PBE predicts that hexagonal RbMgF3 [P63/mmc] (-1.2% biaxial strain in the (0001) plane) has a theoretical smallest valence-to-conduction band gap at the same k-point of 7.153 eV.
HSE06 predicts that InGa$_{3}$Te$_{4}$ [No. 156] has a theoretical smallest valence-to-conduction band gap at the same k-point of 1.007 eV.
WC predicts that LiNbO$_{3}$ [No. 12] has a theoretical smallest valence-to-conduction band gap at the same k-point of 3.675 eV. In experiments on LiNbO3 (R3c), the smallest direct gap is 4.0 eV (single crystal, 298 K, direct transition).
WC predicts that wurtzite GaP [P63mc] (+1.5% uniaxial strain along [1-100], other dimensions held) has a theoretical smallest valence-to-conduction band gap at the same k-point of 1.124 eV. In experiments on GaP (P63mc), the band gap is 2.19 eV (nanostructure, film, 10 K, photoluminescence excitation).
PBE predicts that HfSiSe [No. 129] (+2% biaxial strain in the (001) plane) (remark: doubtful: the gap is so narrow that the bands may be crossed or inverted) has a theoretical smallest valence-to-conduction band gap at the same k-point of 0.406 eV.
HSE06@PBE gives MgHgSe$_{2}$ [No. 160] a theoretical smallest valence-to-conduction band gap at the same k-point of 0.962 eV.
HSE06@PBE predicts that CdZn$_{3}$S$_{2}$Se$_{2}$ [No. 156] has a theoretical smallest valence-to-conduction band gap at the same k-point of 1.577 eV.
PBEsol predicts that TiSiO$_{4}$ [No. 3] has a theoretical smallest valence-to-conduction band gap at the same k-point of 4.007 eV.
PBEsol gives SnSiO4 [Cmmm] (+1.5% biaxial strain in the (010) plane, other dimensions held) a theoretical smallest valence-to-conduction band gap at the same k-point of 1.673 eV.
HSE06 predicts that ZrTi$_{3}$O$_{8}$ [No. 115] (-3.6% biaxial strain in the (110) plane) has a theoretical smallest valence-to-conduction band gap at the same k-point of 3.606 eV.
PBE+U gives Zn2SSe [P3m1] (-0.5% biaxial strain in the (0001) plane) a theoretical smallest valence-to-conduction band gap at the same k-point of 1.721 eV.
SCAN predicts that B20 RuGe [No. 198] (at 4 GPa) has a theoretical smallest valence-to-conduction band gap at the same k-point of 0.329 eV. Experimentally, RuGe (B20 cubic, P213) at ambient pressure has a band gap of 0.15 eV (ceramic, electrical resistivity).
LDA predicts that TiWO$_{5}$ [No. 31] has a theoretical smallest valence-to-conduction band gap at the same k-point of 1.723 eV.
HSE06 predicts that LaScO3 [P3m1] has a theoretical smallest valence-to-conduction band gap at the same k-point of 5.443 eV. As measured, LaScO3 (Pnma) has a band gap of 6.0 eV (onset of optical conductivity).
HSE06 gives K2MgSnF6 [C2/m] a theoretical smallest valence-to-conduction band gap at the same k-point of 4.048 eV.
GW (G₀W₀@PBE) gives InGaN2 [P-4m2] a theoretical smallest valence-to-conduction band gap at the same k-point of 0.896 eV. Experiment gives In0.5Ga0.5N (alloy, wurtzite, P63mc) a band gap of 1.75 eV (film, 295 K, optical absorption).
HSE06 gives CsF₆Rb₂Sc [I4/m, no. 87] a theoretical smallest valence-to-conduction band gap at the same k-point of 8.332 eV.
PBEsol predicts that CsRbBiTlCl$_{6}$ [No. 216] has a theoretical smallest valence-to-conduction band gap at the same k-point of 1.643 eV.
HSE06@PBE predicts that low quartz (SiO$_{2}$) has a theoretical smallest valence-to-conduction band gap at the same k-point of 7.987 eV. Experiment gives SiO2 (P42/mnm) an optical gap of 8.75 eV (single crystal, 290 K, optical absorption threshold).
PBE gives Al$_{2}$SnO$_{5}$ [No. 63] (-0.8% biaxial strain in the (001) plane) a theoretical smallest valence-to-conduction band gap at the same k-point of 3.396 eV.
GW (G₀W₀@LDA) gives rutile (TiO$_{2}$) (+2.4% biaxial strain in the (100) plane) a theoretical smallest valence-to-conduction band gap at the same k-point of 3.256 eV. Measurements on unstrained TiO2 (rutile, P42/mnm) find a smallest direct gap of 3.2 eV.
HSE06@PBE gives SiGe$_{3}$O$_{8}$ [No. 71] (-1.5% biaxial strain in the (001) plane) a theoretical smallest valence-to-conduction band gap at the same k-point of 4.611 eV.
PBEsol predicts that Cd3SSe2 [Cm] (-1% uniaxial strain along [001]) has a theoretical smallest valence-to-conduction band gap at the same k-point of 0.649 eV.
GW (G₀W₀@LDA) gives TiGe [No. 216] (remark: doubtful: the step to a band edge, which was taken from another method's bands, may not hold here) a theoretical smallest valence-to-conduction band gap at the same k-point of 0.346 eV.
r²SCAN gives a two-dimensional (2D) nanosheet of SbI$_{3}$ (-0.8% biaxial strain in its plane) a theoretical smallest valence-to-conduction band gap at the same k-point of 2.555 eV.
HSE06@PBE gives SrCaHfSnO6 [F-43m] (on the lattice of BaCaHfSnO6) a theoretical smallest valence-to-conduction band gap at the same k-point of 5.379 eV.
WC gives GaAlSb2 [P-4m2] (at 4 GPa) a theoretical smallest valence-to-conduction band gap at the same k-point of 0.597 eV.
HSE06 predicts that ScN [No. 194] (+3.38% shear strain between [0001] and [1-100]) has a theoretical smallest valence-to-conduction band gap at the same k-point of 2.238 eV. Experiment gives unstrained ScN (rock-salt, Fm-3m) a smallest direct gap of 2.1 eV.
HSE06@PBE predicts that AlB5N4P2 [Amm2] (at 4.5 GPa) has a theoretical smallest valence-to-conduction band gap at the same k-point of 1.159 eV.
PBE+D3(BJ) predicts that LiGaBr4 [Cmmm] (on the lattice of LiAlBr4) has a theoretical smallest valence-to-conduction band gap at the same k-point of 1.251 eV.
r²SCAN gives ZrSiO$_{4}$ [No. 216] a theoretical smallest valence-to-conduction band gap at the same k-point of 5.473 eV.
PBEsol predicts that Pb2TiSnO6 [P4/mmm] (at 3 GPa) has a theoretical smallest valence-to-conduction band gap at the same k-point of 1.816 eV.